Simulation summary

At the r2SCAN level, MnPt4Co4 in I4/mmm, No. 139 shows a volumetric mass density of 14.75 g/cc, a mean nearest-neighbour distance of 2.515 angstrom, a lattice parameter a of 8.047 angstrom, a length of lattice vector c of 3.724 angstrom and a mean bond length at the Co site for 12-fold coordination of 2.627 angstrom.
At the r2SCAN level, Nb6Mo6Pb2SiGe in R3, No. 146 shows a volumetric mass density of 10.12 g/cc, a mean nearest-neighbour distance of 2.578 angstrom, a lattice parameter a of 7.253 angstrom, a length of lattice vector c of 17.80 angstrom, a mean bond length at the Ge site for 12-fold coordination of 2.867 angstrom and a mean bond length at the Si site for 12-fold coordination of 2.835 angstrom.
At the r2SCAN+D3(BJ) level, TaNbSe8ICl in P1, No. 1 shows a volumetric mass density of 5.779 g/cc, a mean nearest-neighbour distance of 2.543 angstrom, a lattice parameter a of 6.577 angstrom, a b lattice parameter of 7.173 angstrom, a length of lattice vector c of 7.484 angstrom and a mean bond length at the Ta site for 8-fold coordination of 2.645 angstrom.
According to HSE06, LiBa3SrB3N6 in R-3m, No. 166 has a volumetric mass density of 4.469 g/cc, a mean nearest-neighbour distance of 1.845 angstrom, a lattice parameter a of 11.08 angstrom, a length of lattice vector c of 6.532 angstrom, a mean bond length at the Sr site for 6-fold coordination of 2.693 angstrom and a mean bond length at the Ba site for 6-fold coordination of 2.837 angstrom.
At the r2SCAN level, Co3AgPd2Sb6 in R-3, No. 148 shows a volumetric mass density of 8.987 g/cc, a mean nearest-neighbour distance of 2.596 angstrom, a lattice parameter a of 6.941 angstrom, a length of lattice vector c of 16.32 angstrom, a mean bond length at the Pd site for 8-fold coordination of 2.771 angstrom and a mean bond length at the Ag site for 8-fold coordination of 2.808 angstrom.
According to r2SCAN+D3(BJ), AsP5Te6 in Cm, No. 8 has a volumetric mass density of 5.665 g/cc, a mean nearest-neighbour distance of 2.643 angstrom, a mean bond length at the As site for 3-fold coordination of 2.518 angstrom and a mean bond length at the P site for 3-fold coordination of 2.674 angstrom.
According to PBEsol, La4Fe3CoSn4N4 in I-42m, No. 121 has a volumetric mass density of 7.660 g/cc, a mean nearest-neighbour distance of 2.303 angstrom, a lattice parameter a of 5.390 angstrom, a length of lattice vector c of 19.59 angstrom, a mean bond length at the Co site for 8-fold coordination of 2.599 angstrom and a mean bond length at the Fe site for 8-fold coordination of 2.614 angstrom.
At the r2SCAN level, Lu3Sc3Se4S4 in P-1 shows a volumetric mass density of 5.787 g/cc, a mean nearest-neighbour distance of 2.676 angstrom, a lattice parameter a of 6.563 angstrom, a b lattice parameter of 7.612 angstrom, a length of lattice vector c of 7.715 angstrom and a mean bond length at the Sc site for 6-fold coordination of 2.689 angstrom.
In the lab, Ta (Pm-3n) shows a = 5.295 Å (A15 (beta-W type), 293 K, powder X-ray diffraction). In the lab, Ta (Im-3m) shows a density of 16.67 g/cm³ (polycrystal, machined from rod). At the r2SCAN level, elemental tantalum (Ta) in Pm-3n, No. 223 shows a volumetric mass density of 16.19 g/cc, a mean nearest-neighbour distance of 2.726 angstrom, a lattice parameter a of 5.295 angstrom and a mean bond length at the Ta site for 12-fold coordination of 3.027 angstrom.
According to r2SCAN, Co2WSiGe in Cmcm, No. 63 has a volumetric mass density of 10.54 g/cc, a mean nearest-neighbour distance of 2.313 angstrom, a lattice parameter a of 5.041 angstrom, a b lattice parameter of 10.01 angstrom, a length of lattice vector c of 5.025 angstrom and a mean bond length at the Si site for 5-fold coordination of 2.220 angstrom.
At the HSE06 level, Be6Mn8Si6O24SeS in P23, No. 195 (remark: not the ground state) shows a volumetric mass density of 3.336 g/cc, a mean nearest-neighbour distance of 1.744 angstrom, a lattice parameter a of 8.320 angstrom, a mean bond length at the S site for 4-fold coordination of 2.485 angstrom and a mean bond length at the Se site for 4-fold coordination of 2.548 angstrom.
According to r2SCAN, Ca2AgPdZn in C2/c, No. 15 has a volumetric mass density of 5.345 g/cc, a mean nearest-neighbour distance of 2.780 angstrom, a lattice parameter a of 10.00 angstrom, a b lattice parameter of 5.674 angstrom, a length of lattice vector c of 8.808 angstrom and an interaxial angle β in the conventional cell of 116.5 degrees.